Computed values

DFT (PBE) run on AgCuIn2Se2S2 in P-4, 2 + 2 superlattice finished: volumetric mass density = 5.142 g cm⁻³, mean nearest-neighbour (NN) spacing = 2.453 Å, lattice constant a = 5.854 Å, unit cell dimension c = 11.74 Å, mean Se–neighbor distance (4 nearest neighbors) = 2.597 Å, mean S–neighbor distance (4 nearest neighbors) = 2.489 Å
PET-OMat-S (machine-learned potential) run on Pb2Sn2S2SeTe in #6, (2+2) SL finished: G_VRH = 11.53 GPa, polycrystalline Young's modulus (Hill) = 30.28 GPa, highest Γ-point phonon frequency of the simulation cell = 226.8 cm^-1, Poisson's ratio (Voigt–Reuss–Hill average) = 0.313, vL (polycrystal) = 2.598 km/s, polycrystalline shear wave velocity = 1.356 km/s
SevenNet-0 (machine-learned potential) run on MoCrN2 in #156, (2+2) SL finished: heat of formation = -0.42 eV per atom
DFT (PBEsol) run on Zr4C2SeS in #187, (1+1) SL finished: mean density of states in a window of roughly ±0.4 eV centred on EF = 0.229 states/eV per atom
DFT (PBEsol) run on Ir4RuTiW2 in #25, (2+2) SL finished: theoretical band-gap energy = 0.00 eV
PET-OMat-S (machine-learned potential) run on HfScN2 in P4/mmm, 3 + 3 superlattice finished: V/N = 11.6 Å3/atom
rVV10 run on AuLiB2C2 in #164 finished: mean density of states in a window of roughly ±0.4 eV centred on EF = 0.263 states/eV per atom
DFT-LDA run on W2Mo2S4Se3Te in #6, (2+2) SL finished: CBM effective mass = 0.65 m_0
revPBE+D3(BJ) run on Bi2SeTe2, free-standing 2D crystal, bilayer, 180° twist, Te on top of Te (remark: doubtful) finished: electron affinity (EA) = 4.78 eV
MACE-MPA-0 (machine-learned potential) run on MnP-type platinum silicide finished: heat of formation = -0.69 eV per atom [experiment: formation enthalpy = -120 kJ/mol (298.15 K)]
PBE+D3(BJ) run on CsNaS in P4/nmm finished: heat of formation = -1.20 eV per atom
revPBE run on Ta2MoCo in Fm-3m (remark: doubtful: it includes the strain energy of another functional's geometry) finished: heat of formation = -0.14 eV per atom
PBE+D3(BJ) run on GaInSeTe, free-standing 2D crystal, bilayer, parallel stacking, Se over Te (remark: doubtful) finished: IP = 4.63 eV
SevenNet-0 (machine-learned potential) run on GaInAg2Se4 in #17, (2+2) SL finished: bulk modulus B = 44 GPa
DFT-LDA run on Ga2AgCuO4 in #156, (2+2) SL finished: theoretical band-gap energy = 0.00 eV
DFT (PBE) run on gadolinium scandate in #156, (1+1) SL finished: volumetric mass density = 6.409 g cm⁻³, mean nearest-neighbour (NN) spacing = 2.175 Å, lattice constant a = 3.581 Å, unit cell dimension c = 5.839 Å, mean Gd–neighbor distance (7 nearest neighbors) = 2.384 Å, mean Sc–neighbor distance (7 nearest neighbors) = 2.315 Å [experiment: GdScO3 (perovskite, Pnma): density = 6.638 g/cm³ (from unit-cell volume)]
PET-OMAD-S (machine-learned potential) run on InHf in #62 finished: heat of formation = -0.06 eV per atom
PBE+D3(BJ) run on WMoSe2S2 in P-6m2, 2 + 2 superlattice finished: heat of formation = -0.80 eV per atom
DFT (PBE) run on NiFeMn in #107 (remark: not the ground state) finished: V/N = 11.1 Å3/atom
PBEsol+D3 run on ZnSnTe2, free-standing 2D crystal, bilayer, parallel stacking, Te over Zn (remark: doubtful) finished: electron affinity (EA) = 5.36 eV
PBE+D3(BJ) run on Mo2TeSSe2 in #160, (1+1) SL finished: volumetric mass density = 7.022 g cm⁻³, mean nearest-neighbour (NN) spacing = 2.522 Å, lattice constant a = 3.302 Å, unit cell dimension c = 38.28 Å, mean S–neighbor distance (3 nearest neighbors) = 2.427 Å, mean Te–neighbor distance (3 nearest neighbors) = 2.699 Å
MACE-MPA-0 (machine-learned potential) run on MgCdHg4Se6 in C2, 1 + 1 superlattice (remark: doubtful: it relaxed to a cell whose proportions differ from the given one's by over 8%) finished: V/N = 29.0 Å3/atom
DFT (PBEsol) run on zinc-blende gallium antimonide in #216 finished: bulk modulus B = 51 GPa [experiment: bulk modulus = 56 GPa (zincblende)]
PET-OMAD-S (machine-learned potential) run on Hf2Ti2CN in P2, 2 + 2 superlattice finished: heat of formation = -1.02 eV per atom